[optB88-vdW] B1 TiC: E_form = -0.99 eV/atom [measured: formation enthalpy = -43.9 kcal/mol, or -0.952 eV/atom (cubic face-centered)]
[GGA-PBEsol] ScBN2 (#156), in the AlBN2 lattice (remark: doubtful): electron band mass = 0.57 mₑ
[PET-OMat-S (machine-learned potential)] Hf3Ti2Zr2Si5 (#5): softest optical mode frequency at q = 0 (negative if unstable) = -59.20 cm-1
[WC] MgO: atomic volume = 9.5 Å3/atom [measured: volume = 9.44 Å³/atom (diffraction)]
[GGA-PBE] SnPb5O6, 2D sheet: electron band mass = 0.49 mₑ
[r²SCAN] InGa3Al2N6 (Cm), -1% biaxial strain in the (001) plane: electron band mass = 0.22 mₑ
[LDA] PbCs2GeBr6 (#123) (remark: doubtful: it includes the strain energy of another functional's geometry): E_form = -1.50 eV/atom
[PBEsol+D3] Mg2RbAsSe (#119), -0.5% isotropic strain within the (001) plane: computed band gap Eg = 0.62 eV
[rSCAN] SnCs2I6 double perovskite: atomic volume = 46.1 Å3/atom [measured: volume = 43.67 Å³/atom (293 K, diffraction)]
[GGA-PBE] Al4CuRu (#129), +2% isotropic strain within the (001) plane: a-axis length = 4.218 angstrom, length of lattice vector c = 11.42 angstrom, mass density = 4.454 g/cc, ⟨dNN⟩ = 2.539 angstrom, shortest Cu–neighbor distance in the first coordination shell = 2.526 angstrom, distance from Cu to its farthest first-shell neighbor = 2.571 angstrom
[PET-OMAD-S (machine-learned potential)] cubic perovskite TiSrO3, uniaxially strained by +1.6% along [111]: E(ε) − E(0) = 2.501 meV/atom, σ_uniaxial (tensile > 0) = 4.235 GPa
[GGA-PBEsol] SnGe2SiO8 (#2), -1% isotropic strain within the (001) plane: E(ε) − E(0) = 2.507 meV/atom, ⟨σ∥⟩ (tension positive) = -4.239 GPa
[GGA-PBE] AlInN2 (#156), uniaxially strained by +2% along [0001]: a-axis length = 3.321 angstrom, length of lattice vector c = 5.610 angstrom, mass density = 5.261 g/cc, ⟨dNN⟩ = 1.977 angstrom, shortest In–neighbor distance in the first coordination shell = 2.124 angstrom, distance from In to its farthest first-shell neighbor = 2.229 angstrom
[PBE+U] VRbCsF5 (#63): atomic volume = 20.4 Å3/atom
[rigid-ion Morse (force field)] Sn3Ti2O10 (#113): Voigt–Reuss–Hill shear modulus = 122.3 GPa, E_Hill = 308.5 GPa, ΔE vs. Cmm2 order = 4.209 meV/atom, Poisson's ratio from the Hill-averaged bulk and shear moduli = 0.261, longitudinal acoustic velocity (polycrystalline average) = 7.972 km s⁻¹, polycrystalline transverse sound velocity = 4.532 km s⁻¹
[LDA] RuCoNiSi6 (P3m1), +1.5% biaxial strain in the (0001) plane, other dimensions held: ⟨dNN⟩ = 2.321 angstrom, shortest Ru–neighbor distance in the first coordination shell = 2.381 angstrom, distance from Ru to its farthest first-shell neighbor = 2.486 angstrom
[revTPSS] Ti4Nb3Al9 (P4/mmm), -3% biaxial strain in the (001) plane: atomic volume = 15.5 Å3/atom
[EAM (force field)] Ni4PtCoFe2 (#25): atomic volume = 11.4 Å3/atom
[GGA-PBE] Ga4Al4N5P3 (Pm), -0.75% uniaxial strain along [001]: a-axis length = 4.807 angstrom, length of lattice vector b = 3.439 angstrom, length of lattice vector c = 13.87 angstrom, mass density = 3.983 g/cc, ⟨dNN⟩ = 2.005 angstrom, shortest Ga–neighbor distance in the first coordination shell = 1.973 angstrom
[GGA-PBE] GaAl7N8 (P3m1), at 1.5 GPa: atomic volume = 10.7 Å3/atom
[GGA-PBEsol] AsGa2AlN4 (P-4m2), at 6 GPa: ΔV/V0 = -3.441 %
[GGA-PBEsol] ReCsS4 (#141) (remark: without LO-TO splitting): highest Γ-point phonon frequency = 510 cm-1
[r²SCAN] Nb4Hf2C3 (C2/m): E_form = -0.66 eV/atom
[GGA-PBEsol] Sn3STe2 (#164), uniaxial [0001] strain of +2%, laterally clamped: ⟨dNN⟩ = 3.037 angstrom, shortest Sn–neighbor distance in the first coordination shell = 2.928 angstrom, distance from Sn to its farthest first-shell neighbor = 3.149 angstrom